Computed values

wurtzite CuCl
functional: DFT-PBEsol
unit-cell edge length a: 3.732 Å
cell length c: 6.208 Å
calculated density: 4.391 g/cc
average nearest-neighbor distance ⟨d_NN⟩: 2.283 Å
minimum distance between any two atoms: 2.283 Å
expt.: a = 3.91, c = 6.42 Å (wurtzite, 298 K); CuCl (nantokite, F-43m): density = 4.136 g/cm³ (synthetic)

W₃AlC₂ (No. 194)
functional: DFT-PBEsol
unit-cell edge length a: 3.035 Å
cell length c: 18.53 Å

Ge₃Si₂C (No. 156)
functional: DFT-PBE
unit-cell edge length a: 3.748 Å
cell length c: 9.265 Å

InGaAl2Sb4 (P1), Cd substituting for In, 1 in 4
functional: DFT-PBEsol
unit-cell edge length a: 4.382 Å
b-axis length: 7.628 Å
cell length c: 7.667 Å
doped-site bond distance d_avg, averaged over the 4 nearest neighbours: 2.759 Å
change in average atomic volume: -0.401 %

GeSb₂Te₄ (No. 160), Se(Te) (next to 3 Sb), 1 out of 16
functional: rev-vdW-DF2
unit-cell edge length a: 4.265 Å
cell length c: 41.14 Å
doped-site bond distance d_avg, averaged over the 3 nearest neighbours: 2.839 Å
change in average atomic volume: -0.950 %

AgInFe4O8 (I-4m2)
functional: DFT-PBEsol
unit-cell edge length a: 6.003 Å
cell length c: 8.875 Å

MgPbSSe (No. 160), Cl(Se), with 14.3% chlorine
functional: DFT-PBEsol
unit-cell edge length a: 3.930 Å
cell length c: 20.45 Å
doped-site bond distance d_avg, averaged over the 6 nearest neighbours: 2.940 Å
change in average atomic volume: -0.413 %

Mg₆SnZnO₈ (No. 12), Al(Mg) (site 1 of 3), with 8.33% aluminum
functional: DFT-PBE
unit-cell edge length a: 10.88 Å
b-axis length: 6.173 Å
cell length c: 5.450 Å
doped-site bond distance d_avg, averaged over the 6 nearest neighbours: 1.950 Å
change in average atomic volume: 0.912 %

WMoS4 (Pmma)
functional: PBE+D3(BJ)
unit-cell edge length a: 12.10 Å
b-axis length: 3.151 Å
cell length c: 5.459 Å
calculated density: 6.513 g/cc
average nearest-neighbor distance ⟨d_NN⟩: 2.402 Å
average interlayer spacing: 6.048 Å

Li₃FeCo₂O₆ (No. 12)
functional: DFT-PBEsol
unit-cell edge length a: 9.576 Å
b-axis length: 2.843 Å
cell length c: 8.070 Å

ordered Hf₀.₄Zr₀.₆N (No. 12), C(N) (site 1 of 3), with 10% carbon
functional: DFT-PBE
unit-cell edge length a: 10.79 Å
b-axis length: 3.236 Å
cell length c: 7.944 Å
doped-site bond distance d_avg, averaged over the 6 nearest neighbours: 2.272 Å
change in average atomic volume: 0.798 %

Mg₄TeO₇ (No. 216)
functional: DFT-PBEsol
unit-cell edge length a: 8.600 Å

TeS3 (Im-3m), I substituting for Te, 1 in 8
functional: DFT-PBE
unit-cell edge length a: 5.541 Å
doped-site bond distance d_avg, averaged over the 6 nearest neighbours: 2.964 Å
change in average atomic volume: 1.755 %

MnSb, (10-10) film, about 10 Å thick
functional: DFT-PBEsol
unit-cell edge length a: 4.008 Å
b-axis length: 5.491 Å
average nearest-neighbor distance ⟨d_NN⟩: 2.661 Å
thickness t measured between outermost atomic centres: 9.162 Å

InGaS2 (P-6m2)
functional: PBE+D3(BJ)
unit-cell edge length a: 3.735 Å
cell length c: 15.73 Å

Hf₂ZrC₃ (No. 164)
functional: DFT-PBE
unit-cell edge length a: 3.301 Å
cell length c: 8.085 Å
calculated density: 10.54 g/cc
average nearest-neighbor distance ⟨d_NN⟩: 2.330 Å
minimum distance between any two atoms: 2.325 Å

ordered SnS₁.₂₅Se₀.₇₅ (No. 6), Bi(Se) (site 3 of 3), 1 out of 6
functional: PBE+D3(BJ)
unit-cell edge length a: 6.460 Å
b-axis length: 3.730 Å
cell length c: 11.89 Å
doped-site bond distance d_avg, averaged over the 3 nearest neighbours: 3.103 Å
change in average atomic volume: 0.354 %

BaCu₂PAs (No. 107), Sb(As), 1 out of 5
functional: DFT-PBEsol
unit-cell edge length a: 4.118 Å
cell length c: 11.58 Å
doped-site bond distance d_avg, averaged over the 4 nearest neighbours: 2.622 Å
change in average atomic volume: 1.733 %

ZrS₂ (No. 14)
functional: DFT-r2SCAN
unit-cell edge length a: 6.163 Å
b-axis length: 6.409 Å
cell length c: 6.384 Å
calculated density: 4.151 g/cc
average nearest-neighbor distance ⟨d_NN⟩: 2.547 Å
angle between the a and c axes of the conventional cell: 99.73 °
expt.: ZrS2 (hexagonal, P-3m1): density = 3.87 g/cm³

Cs₂PbO₃ (No. 63), N(O) (3-fold site), with 8.33% nitrogen
functional: DFT-PBEsol
unit-cell edge length a: 11.26 Å
b-axis length: 7.820 Å
cell length c: 6.077 Å
average distance from the dopant atom to the nearest neighboring atom: 2.131 Å
change in average atomic volume: 0.687 %

CdSnO3 (R32)
functional: DFT-r2SCAN
unit-cell edge length a: 5.569 Å
cell length c: 14.40 Å

HfWO5 (Pm), N substituting for O (site 3 of 5), under +2% of biaxial strain in the (100) plane (on the ordered crystal's own axes), 20% N
functional: DFT-PBE
unit-cell edge length a: 3.943 Å
b-axis length: 3.902 Å
cell length c: 6.796 Å
doped-site bond distance d_avg, averaged over the 2 nearest neighbours: 2.009 Å
change in average atomic volume: 0.926 %

ZrSnSe₄ (No. 10), Sb(Sn), biaxially strained by -3% in (100) (hexagonal {0001}), doped at 1 in 4
functional: PBE+D3(BJ)
unit-cell edge length a: 6.146 Å
b-axis length: 3.657 Å
cell length c: 6.509 Å
doped-site bond distance d_avg, averaged over the 6 nearest neighbours: 2.722 Å
change in average atomic volume: 0.251 %

BaCuP (No. 194)
functional: DFT-PBE
unit-cell edge length a: 4.208 Å
cell length c: 9.243 Å
calculated density: 5.433 g/cc
average nearest-neighbor distance ⟨d_NN⟩: 2.737 Å
minimum distance between any two atoms: 2.429 Å
expt.: a = 4.239 Å (X-ray diffraction)

ordered Mg₀.₅Cd₀.₅Se₀.₂₅Te₀.₇₅ (No. 5)
functional: DFT-r2SCAN
unit-cell edge length a: 14.29 Å
b-axis length: 6.388 Å
cell length c: 6.392 Å

ScGe₂SbTe₅ (No. 156), Tl(Ge) (site 1 of 2), with 25% thallium
functional: rev-vdW-DF2
unit-cell edge length a: 4.200 Å
cell length c: 17.61 Å
doped-site bond distance d_avg, averaged over the 6 nearest neighbours: 3.359 Å
change in average atomic volume: 2.538 %

Ta₂O₅ (No. 55)
functional: DFT-PBE
unit-cell edge length a: 5.748 Å
b-axis length: 12.04 Å
cell length c: 3.605 Å
calculated density: 5.882 g/cc
average nearest-neighbor distance ⟨d_NN⟩: 1.874 Å
average distance d_avg from Ta to the 5 nearest atoms: 1.939 Å
expt.: Ta2O5 (phase not stated): density = 8.2 g/cm³ (given as specific gravity)

WTiTe₄ (No. 187), Br(Te) (next to 3 W), 1 out of 16
functional: rev-vdW-DF2
unit-cell edge length a: 3.603 Å
cell length c: 13.79 Å
doped-site bond distance d_avg, averaged over the 3 nearest neighbours: 2.634 Å
change in average atomic volume: -1.184 %

SiGe₂N₄ (No. 1), In(Ge) (site 6 of 8), 1 out of 8
functional: DFT-PBEsol
unit-cell edge length a: 5.936 Å
b-axis length: 8.131 Å
cell length c: 8.185 Å
doped-site bond distance d_avg, averaged over the 4 nearest neighbours: 2.049 Å
change in average atomic volume: 2.867 %

ordered Sn₀.₂₅Ge₀.₅Si₀.₂₅O₂ (No. 35), Ga(Ge) (site 2 of 2), with 25% gallium
functional: DFT-PBEsol
unit-cell edge length a: 6.279 Å
b-axis length: 6.348 Å
cell length c: 5.884 Å
doped-site bond distance d_avg, averaged over the 6 nearest neighbours: 1.977 Å
change in average atomic volume: 1.083 %

WReO₆ (No. 127), Nb(W), 1 out of 4
functional: DFT-PBEsol
unit-cell edge length a: 5.340 Å
cell length c: 7.607 Å
doped-site bond distance d_avg, averaged over the 6 nearest neighbours: 1.956 Å
change in average atomic volume: 0.541 %

TiPd2Zn (P4/mmm)
functional: DFT-PBEsol
unit-cell edge length a: 3.223 Å
cell length c: 5.613 Å
calculated density: 9.287 g/cc
average nearest-neighbor distance ⟨d_NN⟩: 2.676 Å
minimum distance between any two atoms: 2.675 Å